DFT results

SevenNet-l3i5 (machine-learned potential) run on Pb2SiGe3 [Imm2, #44] (remark: without LO-TO splitting) finished: highest Γ-point phonon frequency = 341 cm⁻¹
HSE06 run on Cu5Sn [C2/m, #12] finished: formation energy = -0.02 eV atom⁻¹
r²SCAN run on C3Ge2Si [Imm2] finished: calculated density = 4.918 g/cc, mean distance to the closest neighbouring atom = 1.788 angstrom, cell length a = 3.186 angstrom, length of lattice vector b = 9.538 angstrom, c = 4.654 angstrom, C-site bond length averaged over the 4 nearest neighbours = 1.859 angstrom
HSE06 run on CsSnGaF6 [P1], -3.6% uniaxial strain along [001], other dimensions held (remark: doubtful: this method may have relaxed the cell to another structure than the given one; without LO-TO splitting) finished: highest Γ-point phonon frequency = 572 cm⁻¹
HSE06 run on ZnInNO [Pmc2_1, #26] finished: calculated smallest direct gap = 1.122 eV
evGW@r²SCAN run on Mg4SeTe3 [I-42m, #121], under biaxial strain of +1.6% in the (001) plane, other dimensions fixed finished: calculated E_g = 3.90 eV
HSE06 run on rock-salt SrO [Fm-3m] finished: calculated E_g = 4.77 eV [lab value: band gap 5.7 eV]
EAM (force field) run on CoNi7 [Cmmm, #65] finished: Debye temperature from elastic constants = 456.9 K
Hartree-Fock run on NaSbSe2 [R-3m], +0.75% biaxial strain in the (11-20) plane finished: strain energy = 0.752 meV/atom, average in-plane stress (σ_xx + σ_yy)/2 (tensile > 0) = 0.578 GPa
PET-OMAD-S (machine-learned potential) run on CsKH4N2 [Pm] (remark: without LO-TO splitting) finished: highest Γ-point phonon frequency = 3344 cm⁻¹
PET-MAD-S 1.6 (machine-learned potential) run on CsZnTlF4 [I4mm, #107] finished: K_0 = 34 GPa
r²SCAN run on Cu2Co [P-3m1] (remark: doubtful) finished: formation energy = 0.22 eV atom⁻¹